DFT results

With r2SCAN meta-GGA, we obtain for the (11-20) surface of CdS (R3m) (6.2 Å film) a γ_surf of 0.5 J/m^2. Calculations on CoGeTi (P63mc) with DFT (PBEsol) yield a computed energy band gap of 0.0 eV. With MACE-MPA-0 (machine-learned potential), we obtain for V(O)^{0} (site 1 of 3) in huntite-type Al3B4DyO12 (40-atom cell, chemical potentials of the pure elements) an E_f of 6.7 eV. Calculations on a (0 1 0)-oriented surface of CrCu2Na2Te4 (C2/m) (film 7.9 angstroms in thickness) with HSE06 hybrid DFT yield a computed energy band gap of 0.0 eV. Calculations on ordered CdGeP1.5As0.5 (C2) with r2SCAN0 yield a computed energy band gap of 2.2 eV. With HSE06 hybrid DFT, we obtain for Cs substituting for Ba in Ba3Sr3As4P2 (P-62m) (1 in 9) a computed largest Eg near the Fermi energy of 0.967 eV and a computed E_gap (HOMO-LUMO) of 0.000 eV. With DFT (PBEsol), we obtain for a (1 0 0)-oriented surface of BaGe2Mn2 (I4/mmm) (film 8.1 angstroms in thickness) a density of states within about 0.2 eV of the Fermi energy of 0.635 states/eV per atom, a spin polarisation in the vicinity of the Fermi level of -19.44 % and a largest local spin magnetic moment μ_spin of 2.676 μ_B. With HSE06 hybrid DFT, we obtain for Ge(Si) in BaO8P2Si (C2/m) (1-in-4 replacement) a substitution energy E_sub of 3.3 eV. Calculations on O2SnV (R-3m) with r2SCAN meta-GGA yield a volume of 14 Å³/atom. With MS1, we obtain for RuIrCu2Al8 (P422) a density of states within about 0.4 eV of the Fermi energy of 0.421 states/eV per atom. With r2SCAN meta-GGA, we obtain for a (0 1 0)-oriented surface of InO4W (Cmmm) (film 3.5 angstroms in thickness) a γ_surf of 0.9 J/m^2. With r2SCAN meta-GGA, we obtain for NaBa3RuO6 (R-3c) (remark: not the ground state) a lattice constant a of 10.14 Å and a unit cell dimension c of 11.87 Å. Experiment gives it a = 10.107, c = 11.872 Å (diffraction). Calculations on N substituting for O in a sheet of H2P2ZrO6 (1 in 18) with r2SCAN+rVV10 yield a substitution energy E_sub of 5.2 eV. With DFT (PBEsol), we obtain for Na4BaAs2 (R-3m) a c13 of 13.51 GPa, a c33 of 44.07 GPa, a c44 of 15.32 GPa, a Voigt-Reuss-Hill Poisson ratio ν_VRH of 0.240, a polycrystalline P-wave velocity of 3.892 km s⁻¹ and a transverse wave speed cT in a polycrystalline solid of 2.276 km s⁻¹. With HSE06 hybrid DFT, we obtain for S substituting for Br in WOBr2I2 (C2/m) (1 in 10) a density of states within about 0.4 eV of the Fermi energy of 0.166 states/eV per atom. Calculations on a (1 0 0)-oriented surface of Al5Ni2Zr (I4/mmm) (film 6.0 angstroms in thickness) with HSE06 hybrid DFT (remark: doubtful: it includes the strain energy of another functional's geometry) yield a γ_surf of 1.9 J/m^2.